Calculated properties

Cs2PbZnBr6 (I4/m) by PBE+D3 (remark: doubtful: it includes the strain energy of another functional's geometry) -> ΔH_f -1.55 eV per atom
CuGaSi (F-43m) by PET-OMat-S (machine-learned potential) -> ΔH_f 0.11 eV per atom
K2Pd3CrO6 (R-3m) by PBE+U -> ΔH_f -1.50 eV per atom
Li2TaNbO6 (No. 146) by DFT-PBE -> ΔH_f -2.63 eV per atom
Ca3Ga2O5Cl2 (No. 139) by PBE+D3 (remark: doubtful: it includes the strain energy of another functional's geometry) -> ΔH_f -2.40 eV per atom
NbRu (R-3m) by DFT (r2SCAN) (remark: doubtful: it includes the strain energy of another functional's geometry) -> ΔH_f 0.05 eV per atom
ordered Sc0.5In0.5N (No. 141) by PET-MAD-S 1.6+D3(BJ) (machine-learned potential) -> ΔH_f -1.13 eV per atom
Ta6NbC7 (Immm) by r2SCAN+SOC (remark: doubtful: it includes the strain energy of another functional's geometry) -> ΔH_f -0.73 eV per atom
ordered TlBr0.5I0.5 (No. 123) by PET-MAD-S 1.6 (machine-learned potential) -> ΔH_f -0.98 eV per atom
Si2GeP4 (No. 11) by r2SCAN+rVV10 (remark: doubtful: it includes the strain energy of another functional's geometry) -> ΔH_f 0.15 eV per atom
RhIrAl2 (No. 123) by PET-OMat-S (machine-learned potential) -> ΔH_f -1.02 eV per atom
ZnSiO3 (No. 44), Imm2 starting structure by MACE-MPA-0 (machine-learned potential) -> ΔH_f -2.20 eV per atom [experiment: ZnSiO3 (phase not stated): formation enthalpy -1260 kJ/mol (298 K)]
Zr2WHfSi4 (No. 6) by DFT-PBEsol (remark: doubtful: it includes the strain energy of another functional's geometry) -> ΔH_f -0.70 eV per atom
ordered Sn0.125Ge0.125Si0.75 (No. 160) by DFT-PBEsol -> ΔH_f 0.07 eV per atom
Fe3CoPd3 (Cm) by PET-OMat-S (machine-learned potential) -> ΔH_f 0.00 eV per atom
PbY2ZrO6 (No. 121) by DFT-PBE (remark: doubtful: it includes the strain energy of another functional's geometry) -> ΔH_f -2.67 eV per atom
orthorhombic tridymite (SiO2) (No. 20) by DFT (r2SCAN) (remark: doubtful: it includes the strain energy of another functional's geometry) -> ΔH_f -3.05 eV per atom [experiment: SiO2 (phase not stated): formation enthalpy -910 kJ/mol (298 K)]
Ta3VS10 (Cm) by r2SCAN+rVV10 (remark: doubtful: it includes the strain energy of another functional's geometry) -> ΔH_f -0.69 eV per atom
HfZr2NbN4 (No. 160) by DFT-PBEsol -> ΔH_f -1.79 eV per atom
TiSiC2 (P-4m2) by DFT (LDA) -> ΔH_f -0.01 eV per atom
GeHfO4 (No. 187) by DFT-PBE -> ΔH_f -2.43 eV per atom
ordered Hf0.5Ti0.5O2 (No. 125), initial Pban structure by MACE-MPA-0+D3(BJ) (machine-learned potential) -> ΔH_f -3.48 eV per atom [experiment: HfTiO4 (orthorhombic alpha-PbO2 type, disordered, Pbcn): formation enthalpy -2034 kJ/mol, or -3.513 eV/atom (powder, 298 K, oxide-melt solution calorimetry with tabulated oxide enthalpies)]
Ni3Ag3Sn2 (No. 6) by WC (remark: doubtful: it includes the strain energy of another functional's geometry) -> ΔH_f 0.00 eV per atom
ordered In0.5Ga0.5Te (No. 123) by RPBE -> ΔH_f -0.24 eV per atom